Calculated properties

PbGeMoO$_6$ [P312] by PET-MAD-S 1.6 (machine-learned potential) -> average volume per atom 13.5 A^3/atom
LiVO$_2$ [R$\bar{3}$m], uniaxial strain ε = -3% along [0001] by DFT (PBE) -> average volume per atom 8.5 A^3/atom
collapsed tetragonal LaFe$_2$As$_2$ [I4/mmm] by WC -> average volume per atom 16.9 A^3/atom
YBaCuFeO$_5$ [P4mm] by DFT (PBEsol) -> average volume per atom 12.5 A^3/atom
AgH2N [I-4], at 2 GPa by optB88-vdW -> average volume per atom 10.3 A^3/atom
Ti$_2$CO [R$\bar{3}$m], -2% biaxial strain parallel to (11$\bar{2}$0) by MACE-MPA-0 (machine-learned potential) -> average volume per atom 9.8 A^3/atom
ordered Ge$_{0.75}$Si$_{0.25}$ [P3m1], +2.4% biaxial strain parallel to (0001) by r2SCAN meta-GGA -> average volume per atom 23.0 A^3/atom
ordered CuTe$_{0.5}$Se$_{0.5}$ [P$\bar{6}$m2], -1% biaxial strain parallel to (0001) by MS2 -> average volume per atom 17.9 A^3/atom
spinel CdCr$_2$S$_4$, non-spin-polarized by DFT (PBEsol) -> average volume per atom 17.5 A^3/atom [measured: CdCr2S4 (Fd-3m): volume 19.05 Å³/atom (diffraction)]
Ru$_3$Ni [Cmc2$_1$], uniaxial strain ε = -1% along [001] by DFT (PBE) -> average volume per atom 13.1 A^3/atom
SrZn$_2$Ge$_2$ [I4/mmm], uniaxial strain ε = -2% along [100] by DFT (PBEsol) -> average volume per atom 19.6 A^3/atom
GeSSe [P3m1], -0.8% biaxial strain parallel to (0001) by RPBE+D3 -> average volume per atom 21.8 A^3/atom
HfZr$_2$Ti$_2$N$_5$ [R$\bar{3}$m], -2.4% biaxial strain parallel to (0001) by SevenNet-l3i5 (machine-learned potential) -> average volume per atom 10.9 A^3/atom
Mg$_2$BVO$_6$ [R3] by DFT (PBEsol) -> average volume per atom 9.5 A^3/atom
Ag$_5$FCl$_4$ [I4/mmm] by GFN1-xTB (tight binding) -> average volume per atom 21.9 A^3/atom
Ga5Al3As4Sb4 [Cm], +1% uniaxial strain along [100] by SevenNet-l3i5 (machine-learned potential) -> average volume per atom 26.9 A^3/atom